formula, symmetry, case, method, remark, result, experiment
Cr3PtAu4, "P2/m, No. 10", -, r2SCAN, -, mean density of states in a window of roughly ±0.4 eV centred on EF 0.522 states/eV per atom; highest spin magnetic moment among all atomic sites 3.830 μB, -
triiron nitride, "P-6m2, No. 187", -, PBEsol, -, magnetic moment 0.67 Bohr magnetons per atom, Fe3N (P6322): saturation moment per atom = 1.5 μB (spontaneous magnetisation)
Hf5Fe4Ga, "P4/mmm, No. 123", -, HSE06, -, mean density of states in a window of roughly ±0.2 eV centred on EF 0.283 states/eV per atom; highest spin magnetic moment among all atomic sites 1.677 μB, -
Ag9Cu, "C2/m, No. 12", +1% [001] uniaxial strain, optB88-vdW, -, mean density of states in a window of roughly ±0.2 eV centred on EF 0.242 states/eV per atom, -
Y2C3N6, "C2/m, No. 12", +1% [010] uniaxial strain, PBEsol, -, calculated minimum direct band gap 2.551 eV, -
Ag2ZnCl4, "Ama2, No. 40", -, CAM-B3LYP, doubtful: it includes the strain energy of another functional's geometry, energy per atom referenced to the I-4 atomic arrangement 40.31 meV per atom, -
AlP, F-43m, on the lattice of AlAs, r2SCAN, -, "orientationally averaged electronic relative permittivity εr,∞ 7.538; long-wavelength index of refraction (isotropic average) 2.745; refractive index difference ne − no 0.000", "unstrained AlP (F-43m): refractive index = 3.03 (near band-gap wavelength); unstrained AlP (zinc-blende, F-43m): electronic permittivity = 7.5"
Ti4Ga2Sn5Ge, "Cm, No. 8", -, PBEsol, -, calculated energy band gap 0.00 eV, -